Calculations on Ba3SnTi2O9 (P4/mmm) (-1.6% uniaxial strain along [001]) with DFT (PBE) yield a conduction-band effective mass of 0.67 mₑ.

When ZrSiO4 (zircon, I41/amd) is measured, the formation enthalpy is -2033.4 kJ/mol. With revTPSS, we obtain for ZrSiO4 (P321) (remark: doubtful: it includes the strain energy of another functional's geometry) a formation enthalpy of -2.93 eV atom⁻¹.

With DFT (LDA), we obtain for Al1 O4 Ta1 (Cmmm) a lowest zone-center optical phonon frequency (negative if imaginary) of 115.8 1/cm.

In the lab, ZrO2 (Pca21) shows a volume of 11.28 Å³/atom (diffraction). Calculations on ZrO2 (Pca21) with DFT (PBE) yield a cell volume per atom of 11.6 Å³/atom.

Calculations on Mo2 Nb1 Ti1 (Imm2) with DFT (PBEsol) yield an average DOS within approximately ±0.2 eV of the Fermi level of 0.843 states/eV per atom.

Calculations on ordered NiGe₀.₅Si₀.₅ (Pmc2₁) (-3.6% uniaxial strain along [100]) with DFT (PBE) (remark: doubtful: it includes the strain energy of another functional's geometry) yield an energy difference ΔE with respect to the unstrained lattice of 4.256 meV/atom.

With MACE-MPA-0 (machine-learned potential), we obtain for a sheet of NbS2 (remark: without LO-TO splitting) a top zone-centre optical mode of 351 1/cm.

With DFT (PBEsol), we obtain for Ni7 Pd1 Si8 (Cm) (-1% biaxial strain in the (001) plane) a longest Ni–neighbour distance in the first coordination sphere of 2.733 Å and an out-of-plane strain normal to (001) of 1.057 %.